First-principles data

| Crystal | Symmetry | System | observed | Method | Remark | Calculated smallest valence-to-conduction band gap at the same k-point [eV] |
|---|---|---|---|---|---|---|
| O4SiZr | I41/amd, No. 141 | +1.5% isotropic strain within the (001) plane | - | revPBE | - | 4.783 |
| Br2Sn | Pnma, No. 62 | at the lattice parameters of SnCl2 | - | PBE0@PBE | - | 4.031 |
| CsPbFBr2 | P4/mmm | -1.5% uniaxial strain along [110] | - | rev-vdW-DF2 | - | 1.911 |
| HO2Sc | P63/mmc, No. 194 | - | - | PBE0 | - | 6.698 |
| Pt4Se10Sn | - | 2D sheet, biaxial strain ε∥ = +1% | - | PBE | - | 1.187 |
| ordered W0.5Mo0.5SSe | P-6m2, No. 187 | +1.5% isotropic strain within the (0001) plane | W0.5Mo0.5SSe (alloy, P63/mmc): optical gap 1.74 eV (nanostructure, UV-Vis absorbance) | HSE06 | - | 0.705 |
| AgCl6Cs2In double perovskite | Fm-3m, No. 225 | at a pressure of 2 GPa | - | PBE0@PBE | - | 3.057 |
| cubic O3SrZr | - | - | - | HSE06 | - | 5.283 |
| BiGeSb3Te7 | P3m1, No. 156 | +1.5% isotropic strain within the (0001) plane | - | LDA | doubtful: the gap is so narrow that the bands may be crossed or inverted | 0.102 |
| NaLiTaNbO6 | R3 | +1.2% uniaxial strain along [0001] | - | HSE06@PBE | - | 6.203 |
| S2W | - | 2D sheet | - | HSE06 | - | 2.470 |
| Al2LaLuO6 | I-42m, No. 121 | - | - | PBEsol | - | 3.770 |
| CGe2N4O2Si | P1, No. 1 | - | - | HSE06@PBE | - | 5.506 |
| rutile O2Ti | P42/mnm, No. 136 | +1.5% [001] uniaxial strain | unstrained O2Ti (rutile, P42/mnm): smallest direct gap 3.2 eV | HSE06 | - | 3.380 |
| ordered Hf0.5Zr0.5Ge2SiO8 | C2/m, No. 12 | - | - | PBE | - | 1.785 |
| MgCdCl4 | - | sheet, +1.5% biaxial strain in its plane | - | WC | - | 4.273 |
| InO6Pb2Sb | P4/mmm, No. 123 | - | - | mBJ | - | 2.767 |
| CsNbO6W | Imma, No. 74 | +4.5% equibiaxial strain in (100), other strain components zero | - | r2SCANh | - | 3.822 |
| Sr2ZrPbO6 | P4/m | on the lattice of Sr2ZrSnO6 | - | HSE06@PBE | - | 3.547 |
| B3 BeSe | - | - | smallest direct gap 5.5 eV (zincblende, direct gap at zone centre) | GW (G₀W₀@PBE) | - | 5.822 |
| stishovite (O2Si) | P42/mnm, No. 136 | at a pressure of 6 GPa | O2Si (P42/mnm) at ambient pressure: optical gap 8.75 eV (single crystal, 290 K, optical absorption threshold) | GLLB-SC | - | 8.601 |
| thortveitite-type Ge2In2O7 | C2/m, No. 12 | at a pressure of 15 GPa | Ge2In2O7 (C2/m) at ambient pressure: band gap 4.43 eV | PBEsol+D3 | - | 2.580 |
| orthorhombic H2NNa | - | +1.5% [001] uniaxial strain | - | PBEsol | - | 1.889 |
| Sr2ZrSnO6 | I4/m | - | - | HSE03 | - | 5.283 |